First-principles data

PBEsol run on scandium zinc aluminum oxide (ScZnAlO4) (space group R3m, no. 160), [0001] axis strained uniaxially by -3.6% finished: computed electronic band gap = 3.31 eV
DD-RSH-CAM run on LaSc2F3At6 (space group Cm), on the lattice of LaY2F3At6 finished: computed electronic band gap = 3.19 eV
PBEsol run on ordered In0.75Al0.25P (space group R3m, no. 160) finished: computed electronic band gap = 0.99 eV [experimental value: In0.75Al0.25P (alloy, P63mc): band gap = 2.05 eV (nanostructure, 300 K, cathodoluminescence)]
vdW-DF-cx run on In3GaSe2S2 (space group R3m, no. 160), external pressure of 6 GPa finished: computed electronic band gap = 0.78 eV
HSE06 run on strontium zinc oxide (Sr4ZnO5) (space group I4/mmm, no. 139) finished: computed electronic band gap = 3.61 eV
TASK run on Ag2O (disilver oxide) (space group Fm-3m, no. 225) finished: computed electronic band gap = 0.00 eV [experimental value: Ag2O (Pn-3m): band gap = 1.4 eV (direct, approximate)]
HSE03 run on intermetallic PtCu2 (space group Cmcm, no. 63) finished: computed electronic band gap = 0.00 eV
r²SCAN run on ordered Sc0.625Ga0.375N (space group Immm, no. 71) finished: computed electronic band gap = 1.07 eV
r²SCAN run on tantalum niobium tungsten carbide (Ta2Nb3WC6) (space group P3m1, no. 156) finished: computed electronic band gap = 0.00 eV
HSE06 run on Zn2HgSTe2 (space group Imm2, no. 44), using the Cd2HgSTe2 cell parameters finished: computed electronic band gap = 0.72 eV
BLYP run on Na2CdSe2 (space group P3m1) finished: computed electronic band gap = 0.66 eV
WC run on potassium tin sulfide (KSnS3) (space group P-1, no. 2), (001) plane strained biaxially by -4.5% finished: computed electronic band gap = 0.97 eV
HSE06 run on rubidium silver rhodium hydride (Rb2AgRhH6) (space group P-3m1, no. 164) finished: computed electronic band gap = 3.40 eV
HSE12 run on RbPBr6 (space group C2/m, no. 12), using the RbPCl6 cell parameters (remark: doubtful) finished: computed electronic band gap = 1.54 eV
HSE06 run on ZrNb2CN2 (space group I4/mmm, no. 139) finished: computed electronic band gap = 0.00 eV
HSE06 run on Ga2AlPAs2 (space group I-4m2, no. 119), ε_biax = +1.6% in the (001) plane, all other strains zero finished: computed electronic band gap = 1.93 eV
HSE06 run on Cu2B2STeSe2 (space group C2, no. 5) finished: computed electronic band gap = 1.99 eV
HSE06 run on BaTeI (space group Immm) finished: computed electronic band gap = 1.73 eV
HSE06 run on MgZn4SeTe4 (space group R3m, no. 160) finished: computed electronic band gap = 1.72 eV
optB86b-vdW run on rubidium sodium tantalum oxide (Rb2NaTa3O9) (space group P-3m1, no. 164) finished: computed electronic band gap = 2.14 eV
r²SCAN run on HgMnSSe (space group Cm) (remark: not the ground state) finished: computed electronic band gap = 0.22 eV
r2SCAN-L run on pyrochlore Lu2V2O7, external pressure of 9 GPa finished: computed electronic band gap = 0.00 eV
optB88-vdW run on Ga4N2PAs (space group I-42m) finished: computed electronic band gap = 0.00 eV
HSE12 run on Ti3Sn2S5Se5 (space group P3m1, no. 156), external pressure of 8 GPa (remark: doubtful) finished: computed electronic band gap = 0.22 eV
LAK run on Cr8Al3B (space group P422) finished: computed electronic band gap = 0.00 eV
HSE12s run on Ca2La4CoNi3 (space group Cm), -1% biaxial strain in the (001) plane finished: computed electronic band gap = 0.00 eV
HSE06 run on Zn3CdSSe2Te (space group P1), +0.8% uniaxial strain along [001] finished: computed electronic band gap = 1.98 eV
DD-r2SCANH run on chalcopyrite Ga0.5Al0.5N, (001) plane strained biaxially by -1.5% finished: computed electronic band gap = 4.97 eV
AM05 run on ScBr2I (space group P6_3/mmc, no. 194), using the TlBr2I cell parameters (remark: doubtful: the gap is so narrow that the bands may be crossed or inverted) finished: computed electronic band gap = 0.05 eV
MS0 run on intermetallic RhPtZnCd (space group Pmmm, no. 47) finished: computed electronic band gap = 0.00 eV
r2SCAN-L run on AgCuSn (space group P-6m2) finished: computed electronic band gap = 0.00 eV
PBEsol run on RbCd4P2As (space group R-3m, no. 166), ε_biax = +1.5% in the (0001) plane, all other strains zero finished: computed electronic band gap = 0.00 eV